Within GGA-PBEsol, the (101) surface of Sm₂BiO₂ [I4/mmm] (thickness t = 3.8 Å) is found to have a surface energy of 0.8 J m-2.
The point defect Y_Zr (11-fold site) in Zr₆Bi₂As [P31m] (1-in-18 replacement) was studied in HSE, where its D(E) averaged from about 0.4 eV below to about 0.4 eV above EF equals 0.566 states/eV per atom.
In the lab, Sr3V2O8 (R-3m) shows a band gap of 3.75 eV (powder, UV-vis diffuse reflectance). Within HSE, strontium orthovanadate [C2] is found to have a calculated energy gap of 5.3 eV.
Within r²SCAN, Al substituting for Ge in Ca2PtGe3 [P6/mmm] (1 in 12) is found to have a ΔE_sub of 0.3 eV.
Within LDA, In3GaAs2Sb2 [Pmm2] is found to have a calculated energy of the lowest unoccupied state relative to the highest occupied state of 0.000 eV.
The (11-20) surface of Ba₂AgCu [R3m] (thickness t = 9.2 Å) was studied in AM05, where its D(E) averaged from about 0.2 eV below to about 0.2 eV above EF equals 0.496 states/eV per atom.
The (010) surface of Mg₂ZrIr₃ [Cmmm] (thickness t = 20.1 Å) was studied in r²SCAN, where its surface energy equals 2.3 J m-2.
Rb₃KSn₂I₁₂ [P1] was studied in GGA-PBEsol, where its volume per atom equals 41 Å^3/atom.